- HfFeCo2B (space group P4/mmm): r2SCAN absorption cross section per particle volume (C_abs/V) for a small sphere immersed in water, 400 to 700 nm 9.6 μm²/μm³, absorption cross section per particle volume (C_abs/V) for a small sphere immersed in water, 700 to 1350 nm 3.6 μm²/μm³
- rhombohedral LiY3Tl4 (space group R-3m, #166): r2SCAN absorption cross section per particle volume (C_abs/V) for a small sphere immersed in water, 400 to 700 nm 17 μm²/μm³, absorption cross section per particle volume (C_abs/V) for a small sphere immersed in water, 700 to 1350 nm 5.0 μm²/μm³
- high-pressure clinoenstatite (magnesium metasilicate): HSE06 calculated Eg^dir 6.78 eV, calculated band gap in the presence of spin-orbit coupling 6.64 eV; vs observed: MgSiO3 (enstatite, Pbca): band gap = 8.8 eV (300 K, normal-incidence specular reflectance)
- PmAg2PuO6 (space group R-3): r2SCAN (remark: 4f levels left out) E_hull 101 meV atom⁻¹, crystallographic density Dx 8.07 g/cc, net moment of the non-4f electrons 0.00 μB per formula unit
- orthorhombic AgFe(SeO3)2 (space group Pna2_1, #33): r²SCAN+U mean Bader atomic volume of silver 18.6 Å³, mean Bader atomic volume of iron 7.6 Å³, mean Bader atomic volume of selenium 14.1 Å³, mean Bader atomic volume of oxygen 14.5 Å³
- rhombohedral Ag2Ga4Al (space group R-3m, #166): r2SCAN per-atom electron population of the occupied Al(3p) states 1.9, occupied Al 3p band center relative to the Fermi level -4.94 eV
- monoclinic KCrSnSe4 (space group Pm, #6): r²SCAN+rVV10 E_hull 0.0 meV atom⁻¹, atomization energy per atom 3.58 eV atom⁻¹, crystallographic density Dx 4.52 g/cc, DFT+SOC formation energy -0.869 eV atom⁻¹
- orthorhombic SmAsTe (space group Pnma, #62): r²SCAN+rVV10 volume 26 A^3/atom; vs observed: volume = 25.89 Å³/atom (293 K, diffraction)
- triclinic CrCoIr3 (space group P-1, #2): r2SCAN Fermi-level density of states 0.72 per eV per atom
- orthorhombic NiCuAl (space group Pnma, #62): r2SCAN mean Bader atomic volume of nickel 15.1 Å³, mean Bader atomic volume of copper 13.8 Å³, mean Bader atomic volume of aluminum 6.4 Å³
- tetragonal Nb4Fe4Si7 (space group I4/mmm, #139): r2SCAN fractional change in magnetic moment per fractional change in volume 3.16, hydrostatic bulk modulus 190 GPa
- orthorhombic ZrIn2 (space group Pnma, #62): r2SCAN EFG tensor eigenvalue Vzz for Zr -2.36 ×10²¹ V/m², EFG asymmetry (Zr) 0.98, Zr quadrupolar coupling constant CQ (absolute value) 10.1 MHz, highest-frequency Zr NQR line 2.67 MHz
- cubic uranium trisilicide (USi3) (space group Pm-3m, #221): r2SCAN EFG tensor eigenvalue Vzz for Si 6.04 ×10²¹ V/m², EFG asymmetry (Si) 0.02
- tetragonal Tl5S2I (space group I4/mcm, #140): r²SCAN+rVV10 I quadrupolar coupling constant CQ (absolute value) 128 MHz, highest-frequency I NQR line 38.5 MHz
- orthorhombic InAm2SbO7 (space group Imma, #74): HSE06 calculated Eg^dir 2.18 eV
- triclinic TlMoHCl6 (space group P1, #1): r²SCAN+U+rVV10 me* at 15° from [11−1] 1.1 m₀, me* at 13° from [111] 2.8 m₀
- tetragonal BaBi2Al4O12 (space group I4/m, #87): r2SCAN electron density-of-states effective mass 0.53 m₀, CB effective density of states at 300 K 9.8e+18 cm⁻³, energy separation between the two lowest conduction bands 0.54 eV, hole eff. mass 2.6 m₀, density-of-states mass md* for holes 2.4 m₀, effective valence band density of states (300 K) 9.4e+19 cm⁻³
- monoclinic CuInTiTe3 (space group P2_1/m, #11): r²SCAN+rVV10 interband ε2 at 3 eV 14, interband ε2 at 5 eV 8.7
- L12 Pt3Al: r2SCAN per-atom electron population of the occupied Pt(5d) states 8.9, occupied Pt 5d band center relative to the Fermi level -3.62 eV, per-atom electron population of the occupied Al(3p) states 2.1, occupied Al 3p band center relative to the Fermi level -5.02 eV
- tetragonal Zr2NbIn (space group P4/mmm, #123): r2SCAN bulk elastic modulus 109 GPa
- rhombohedral Li3BaMnN3 (space group R-3, #148): r²SCAN shifted to the HSE06 gap static refractive index n(0) 2.44, ε∞ 5.95, real refractive index (589 nm) 2.74, long-wavelength Δn 0.268, 589 nm birefringence 0.373, direct-transition absorption onset at α = 1 × 10⁴ cm⁻¹ 2.28 eV
- trigonal PdPt2Sn6 (space group P-3m1, #164), 119Sn Mössbauer spectroscopy: r2SCAN mean isomer shift δ with respect to CaSnO3 or SnO2 2.12 mm/s
- La2PdPt3Ge4 (space group P-4m2): r2SCAN width of the photon-energy range with hyperbolic dispersion 0.00 eV, average interband ε₂ between 800 and 2500 nm 35
- MgFeSi4O10 (space group P4/ncc): r²SCAN+U E_hull 60 meV atom⁻¹, crystallographic density Dx 3.03 g/cc